First-principles data

Compound & Space group & Case & Functional & Remark & Result & experiment \\
\hline
GeO₃Sn & No. 15 & - & PBE & - & density 5.155 g/cm³; ⟨dNN⟩ 1.854 Å; unit-cell parameter a 11.07 Å; unit-cell edge length b 10.04 Å; c-axis lattice parameter 5.724 Å; conventional unit-cell parameter β 104.1 ° & - \\
Ba₂O₆SnTi & No. 123 & - & PET-OMat-S (machine-learned potential) & - & volume per atom 13.9 Å3/atom & - \\
Ni₅Pt & No. 65 & opposite spins on successive (100) layers & PBEsol & doubtful: the run may have ended in a false, metastable or unconverged electronic or spin state & net magnetic moment μ 0.00 μB per atom & - \\
ordered Ru₂Hf₀.₅Zr₀.₅Si₂ & No. 123 & - & PET-OMat-S (machine-learned potential) & - & volume per atom 15.6 Å3/atom & - \\
ordered Nb₀.₂₅Ta₀.₇₅O₂ & No. 71 & - & PW91 & - & computed E_gap 0.00 eV & - \\
MoN₄W₂Zr & No. 156 & +1% axial strain in the [11-20] direction & PET-OMAD-S (machine-learned potential) & - & energy relative to the unstrained structure 1.356 meV atom⁻¹; tension-positive uniaxial stress 4.110 GPa & - \\
ordered AgIn₀.₅Ga₀.₅O₂ & No. 187 & - & PBE & - & bulk modulus B 119 GPa & - \\
lanthanum yttrium oxide (LaYO₃) & No. 156 & at 10 gigapascals & GW (G0W0@PBE) & - & computed E_gap 5.86 eV & - \\
ordered AlSe₀.₅S₀.₅ & - & sheet & HSE06 & - & computed direct band gap 3.494 eV & - \\
Janus SSeSn & No. 156 & - & HSE06 & - & computed E_gap 1.49 eV & SSeSn (alloy, P-3m1): band gap 1.59 eV (nanostructure, diffuse reflectance) \\
Ni₂Pd & No. 194 & - & LDA & - & net magnetic moment μ 0.45 μB per atom & - \\
elpasolite Cs₂F₆GdNa & - & - & PBE+U & - & unit-cell parameter a 9.267 Å & a = 9.125 Å (single crystal, 293 K, single-crystal X-ray diffraction) \\
WSSe & - & sheet, +1% uniaxial strain along a shortest lattice vector & PET-OMat-S+D3(BJ) (machine-learned potential) & - & energy relative to the unstrained structure 1.113 meV atom⁻¹; 2D uniaxial stress σ (positive in tension) 1.179 N/m & - \\
ordered RuGe₀.₅Si₀.₅ & No. 4 & +0.8% axial strain in the [010] direction & PBE & - & energy relative to the unstrained structure 0.365 meV atom⁻¹; tension-positive uniaxial stress 1.201 GPa & - \\
cubic lanthanum aluminate & - & (111) plane strained biaxially by +2%, remaining dimensions unchanged & GW (G0W0@PBE) & - & computed E_gap 4.65 eV & unstrained LaAlO3 (perovskite, R-3c): band gap 5.6 eV \\
rubidium tetrafluoroferrate(III) (RbFeF₄) & No. 123 & (001) plane strained biaxially by +3%, remaining dimensions unchanged & PBEsol & - & energy relative to the unstrained structure 12.83 meV atom⁻¹; average in-plane stress (σxx + σyy)/2 (tensile > 0) 3.888 GPa & - \\
MoS₂Se₂Ta & No. 187 & - & LDA & - & density of states within about 0.2 eV of the Fermi energy 0.462 states/eV per atom & - \\
GeO₄Zr & No. 65 & - & WC & - & computed E_gap 1.16 eV & - \\
wurtzite AlSb & P63mc & - & LDA & - & volume per atom 28.8 Å3/atom & AlSb (F-43m): volume 28.86 Å³/atom (diffraction) \\
YScAlInN4 & Cm & +2.4% uniaxial strain along [001], other dimensions held & PBE & - & CBM effective mass 0.43 m_0 & - \\
ordered Mg₀.₅Zn₀.₅GeO₃ & No. 146 & - & PBE & - & ΔHf -1.74 eV/atom & - \\
ordered In₀.₅Ga₀.₅As₀.₅Sb₀.₅ & No. 160 & (10-10)-plane biaxial strain: +1% & optB88-vdW & - & electronic DOS g(EF) 0.118 states/eV per atom; energy relative to the unstrained structure 1.443 meV atom⁻¹; average in-plane stress (σxx + σyy)/2 (tensile > 0) 0.759 GPa & - \\
CoGePd₃Si₃ & No. 6 & at 8 gigapascals & PBE & - & longest Co bond length in the first coordination shell 2.436 Å; relative change in volume ΔV/V0 -4.565 % & - \\
lithium thioindate (LiInS₂) & No. 156 & - & LDA & - & Debye temperature derived from elastic moduli 250.5 K & - \\